Calculated properties

| crystal | symmetry | case | functional | remark | calculated bandgap [eV] | experiment |
|---|---|---|---|---|---|---|
| Pd7Ni5 | C2/m | (100) surface, 16.3 Å film | SOGGA | - | 0.00 | - |
| RbNa₂AuO₂ | Pnnm, orthorhombic | - | HSE06 | - | 3.48 | - |
| AlIn₅P₂As₃Sb | Pm, monoclinic | - | HSE06 | - | 0.47 | - |
| (0 1 0) Rb₄IrO₄ surface | C2/m, monoclinic | 9.7 Å thick | HSE03 | - | 1.24 | - |
| (1 0 0) BaH₂TeO₂F₄ surface | Pmn2₁, orthorhombic | 4.1 Å thick | HSE06 | - | 6.52 | bulk BaH2TeO2F4 (Pmn21): optical gap 5.9 eV |
| TaRu₃Ge₂ | P4/mmm, tetragonal | - | HSE12 | - | 0.00 | - |
| ZrAg4 | - | (110) film, about 14 Å thick ({210} on the underlying cubic axes), with Cu for the outermost Ag | vdW-DF-cx | - | 0.00 | - |
| ordered Ba₀.₅Ca₀.₅Al₂O₄ | Pm, monoclinic | - | HSE06 | - | 6.01 | - |
| (1 1 0) NbW surface | P4/nmm, tetragonal | 11.2 Å thick | HSE06 | - | 0.00 | - |
| (101̄0) Ti₃Cu₄Ge₂ surface | P6̄2m, hexagonal | 5.3 Å thick | HISS | - | 0.00 | - |
| Sc2ZrAlC | P4/mmm | - | HSE06 | - | 0.00 | - |
| ordered BeZn₀.₅Cd₀.₅S₀.₅Te₁.₅ | C2, monoclinic | - | HSE06 | - | 2.18 | - |
| WMo₂Al₈ | C2/m, monoclinic | - | r2SCAN+SOC | - | 0.00 | - |
| La₆GaSn₂ | - | (101̄0)-oriented film, ~7 Å thick, indexed on the ordered crystal's axes | HSEsol | - | 0.00 | - |
| Rb₂SrSn₂Se₄ | C2/m, monoclinic | - | rMS-RPBEl | - | 0.85 | - |
| (1 0 0) RuCoNi surface | C2/m, monoclinic | 10.5 Å thick | PBEsol+DMFT | - | 0.00 | - |
| Mg3VRh4 | R-3m | (10-10) surface, 5.0 Å film | HISS | - | 0.00 | - |
| (112̄0) BaRhAg₂In₄ surface | R3̄m, rhombohedral | 4.6 Å thick | r²SCAN | - | 0.00 | - |
| (1 0 0) UNi₂As₂ surface | P4/nmm, tetragonal | 6.2 Å thick | GGA-PBEsol | - | 0.00 | - |
| (1 1 0) Zr₂Ag₃ surface | I4/mmm, tetragonal | 9.5 Å thick | HSE06 | - | 0.00 | - |
| Cu₂GeS₂Te | Imm2, orthorhombic | - | GGA-PBEsol | doubtful: the gap is so narrow that the bands may be crossed or inverted | 0.08 | - |
| Ca2In2Bi3 | C2/m | (100) surface, 8.1 Å film | HSE03 | - | 0.00 | - |
| Nb8Ir | I4/mmm | (100) surface, 14.5 Å film | MS1 | - | 0.00 | - |
| Nb₄WGe₃ | I4/mcm, tetragonal | - | PBEsol+DMFT | - | 0.00 | - |
| (0 0 1) caesium borohydride surface | F4̄3m, cubic | 3.6 Å thick | evGW0@r2SCAN | doubtful | 9.41 | - |
| Ag8Sb | I4/mmm | (100) surface, 13.0 Å film | HSE06 | - | 0.00 | - |
| ScAgZn₂ | Fm3̄m, cubic | - | HSE12s | - | 0.00 | - |
| Au3Cu2 | - | (001) film, about 13 Å thick ({111} on the underlying tetragonal axes), with Ag for the outermost Au | HSE06 | - | 0.00 | - |
| (0 1 0) ordered Mg₀.₄Cd₀.₆Se₀.₄Te₀.₆ surface | Cm, monoclinic | 8.9 Å thick | HSE06 | - | 2.65 | - |
| La4PdNi | P4/mcc | - | HSE03 | - | 0.00 | - |
| Nb₄CrSi₃ | - | (101)-oriented film, ~9 Å thick, outermost Nb replaced by Ta | HISS | - | 0.00 | - |
| InAl2NAs2 | - | (11-20) film, about 8 Å thick (on the ordered crystal's own axes), with Sb for the outermost As | HISS | - | 2.01 | - |